PBE run on Li4SSe [R-3m] finished: a-axis lattice constant = 4.141 angstrom, cell length c = 20.27 angstrom
r2SCAN run on cristobalite-type BPO4 [I-4], Sn substituting for B, 1 in 8 finished: a-axis lattice constant = 4.454 angstrom, cell length c = 6.748 angstrom, doped-site bond distance d_avg, averaged over the 4 nearest neighbours = 2.071 angstrom, lattice volume change on a per-atom basis = 5.981 %
r2SCAN run on Ga3As2P [I-4m2] finished: a-axis lattice constant = 3.955 angstrom, cell length c = 16.79 angstrom
r2SCAN run on LaB₆ [Pm-3m, cubic] finished: a-axis lattice constant = 4.152 angstrom, density ρ = 4.726 g/cm^3, average distance from each atom to its closest neighbor = 1.859 angstrom, mean separation ⟨d⟩ between lanthanum and its 24 closest neighbors = 3.051 angstrom [measured: a = 4.154 Å (cubic hexaboride, 200 K, neutron powder diffraction), density = 4.72 g/cm³ (cubic, CsCl type)]
PBE run on HfSi₂N₄ [Cc, monoclinic] finished: a-axis lattice constant = 6.270 angstrom, lattice parameter b = 9.691 angstrom, cell length c = 5.725 angstrom, lattice angle β of the conventional cell = 118.6 degrees
PBE run on InGaZnO₄ [R3m, rhombohedral], point defect P_O (next to 1 Ga and 3 In), 1/16 substitution finished: a-axis lattice constant = 3.394 angstrom, cell length c = 26.93 angstrom, doped-site bond distance d_avg, averaged over the 4 nearest neighbours = 2.418 angstrom, lattice volume change on a per-atom basis = 5.016 %
PBEsol run on NbW₃ [Cmmm, orthorhombic] finished: a-axis lattice constant = 3.174 angstrom, lattice parameter b = 4.489 angstrom, cell length c = 9.015 angstrom, density ρ = 16.66 g/cm^3, average distance from each atom to its closest neighbor = 2.726 angstrom, minimum distance between any two atoms = 2.718 angstrom
PBEsol run on Ge4TeSe3 [R3m], P substituting for Te, 1 in 4 finished: a-axis lattice constant = 7.847 angstrom, cell length c = 10.06 angstrom, doped-site bond distance d_avg, averaged over the 6 nearest neighbours = 2.635 angstrom, lattice volume change on a per-atom basis = -3.647 %